Computed values

vdW-DF gives Mn$_{8}$Ru$_{4}$SiGe$_{3}$ (P-43m) (remark: doubtful) a total magnetic moment per atom of 0.50 μB/atom. GGA-PBE predicts that the (010) facet of ScMnAu$_{4}$ (C2/m) (3.6 Å thick film) has a total magnetic moment per atom of 0.75 μB/atom. LDA predicts that a (110) film of Cu (ca. 9 Å thick, outermost copper exchanged for nickel) has a total magnetic moment per atom of 0.08 μB/atom. GGA-PBEsol gives the (110) facet of L10 CoNi (5.1 Å thick film) a total magnetic moment per atom of 1.25 μB/atom. GGA-PBE predicts that the (100) facet of LiFeAs (P4/nmm) (7.6 Å thick film) has a total magnetic moment per atom of 0.57 μB/atom. GGA-PBEsol predicts that the (11-20) facet of FeMnSSe (R3m) (7.0 Å thick film) (remark: doubtful) has a total magnetic moment per atom of 0.96 μB/atom. GGA-PBE predicts that the (11-20) facet of La$_{2}$ScFeO$_{6}$ (P-6m2) (5.7 Å thick film) (remark: not the ground state) has a total magnetic moment per atom of 0.37 μB/atom. AM05 gives L12 TiCo3 (Pm-3m) a total magnetic moment per atom of 0.62 μB/atom. GGA-PBEsol gives the (110) facet of MoNiSi (F-43m) (7.8 Å thick film) a total magnetic moment per atom of 0.17 μB/atom. r²SCAN predicts that CoPd (Pmmm) has a total magnetic moment per atom of 1.11 μB/atom. Experimentally, CoPd (alloy, Fm-3m) has a saturation moment per atom of 1.165 μB (magnetic induction). AM05 predicts that the (110) facet of Fe$_{2}$CoNi (P4/mmm) (4.1 Å thick film) (remark: doubtful: the cells may differ in a second way, such as a distortion that only some of them made, so their differences needn't come from the stated change) has a total magnetic moment per atom of 2.03 μB/atom. PW91 gives BaMoAsPO$_{8}$ (Cm) a total magnetic moment per atom of 0.17 μB/atom. r²SCAN gives the (100) facet of ThFe$_{2}$CSi (Cmcm) (7.7 Å thick film) a total magnetic moment per atom of 0.39 μB/atom. RPBE predicts that a (111) film of Co (ca. 8 Å thick, outermost cobalt exchanged for palladium) has a total magnetic moment per atom of 0.95 μB/atom. LDA predicts that the (010) facet of marcasite-type CrSb$_{2}$ (13.5 Å thick film) has a total magnetic moment per atom of 0.91 μB/atom. GGA-PBE gives the (101) facet of LaMn$_{2}$Si$_{2}$ (I4/mmm) (3.8 Å thick film) a total magnetic moment per atom of 1.23 μB/atom.